First-principles data

Formula, Space group, Case, Method, Volume [Å³ per atom], observed
face-centered cubic platinum, -, -, MACE-MPA-0 (machine-learned potential), 16, volume = 15.09 Å³/atom (diffraction)
monoclinic TiNbRe₂, "C2/m, No. 12", -, MACE-MPA-0 (machine-learned potential), 16, -
monoclinic ordered KBr₀.₂₅Cl₀.₂₅I₀.₅, "Cm, No. 8", 1 + 1 superlattice, PET-OMAD-S+D3(BJ) (machine-learned potential), 35, -
MnP-type PdGe, Pnma, -, GGA-PBE, 17, volume = 15.75 Å³/atom (diffraction)
trigonal ordered Cd₀.₅Zn₀.₅Te, "P3m1, No. 156", -, PET-OMAD-S (machine-learned potential), 31, -
orthorhombic BaPbTi₂O₆, "Pmc2₁, No. 26", 2 + 2 superlattice, PET-OMat-S (machine-learned potential), 13, -
orthorhombic LaYNi₂C₄, "Pmm2, No. 25", 2 + 2 superlattice, PET-OMat-S (machine-learned potential), 13, -
monoclinic ZrWSn₂S₈, "C2/m, No. 12", -, r²SCAN, 24, -
vacancy-ordered double perovskite cesium hexabromostannate, "Fm3̄m, No. 225", -, PET-MAD-S 1.6 (machine-learned potential), 36, -
orthorhombic Co₃Ni, "Imm2, No. 44", -, GGA-PBEsol, 10, -
monoclinic TaNb₂N₃, "Cm, No. 8", -, GGA-PBE, 11, -
rhombohedral ordered Hg₀.₅Zn₀.₅S, "R3m, No. 160", -, GGA-PBE, 23, -
Co3SiGe, P-6m2, 1 + 1 superlattice, PET-OMat-S (machine-learned potential), 13, -
tetragonal ordered Cd₀.₅Mg₀.₂₅Zn₀.₂₅O, "P4̄m2, No. 115", 2 + 2 superlattice, MACE-MPA-0 (machine-learned potential), 14, -
InGaAl4P2As4, Pmm2, 2 + 2 superlattice, PET-OMAD-S (machine-learned potential), 23, -
tetragonal TiVCN, "P4/mmm, No. 123", -, GGA-PBEsol, 9, -
AlGaCO, P3m1, 3 + 3 superlattice, MACE-MPA-0 (machine-learned potential), 12, -
rhombohedral ordered AlAs₀.₅Sb₀.₅, "R3m, No. 160", -, SevenNet-l3i5 (machine-learned potential), 27, -
orthorhombic Cd₂ZnSeSTe, "Pmm2, No. 25", 1 + 1 superlattice, SevenNet-0 (machine-learned potential), 28, -
TlPbI3, Cmcm, -, MACE-MPA-0 (machine-learned potential), 44, volume = 40.81 Å³/atom (diffraction)
monoclinic ordered Ta₀.₅Nb₀.₅As₀.₅P₀.₅, "Cm, No. 8", 1 + 1 superlattice, GGA-PBE, 17, -
trigonal TiNbCrN₃, "P3̄m1, No. 164", -, GGA-PBEsol, 9, -
trigonal In₃NPSb, "P3m1, No. 156", -, PET-OMat-S (machine-learned potential), 26, -
trigonal AlInGa₄P₆, "P3m1, No. 156", 1 + 1 superlattice, GGA-PBEsol, 21, -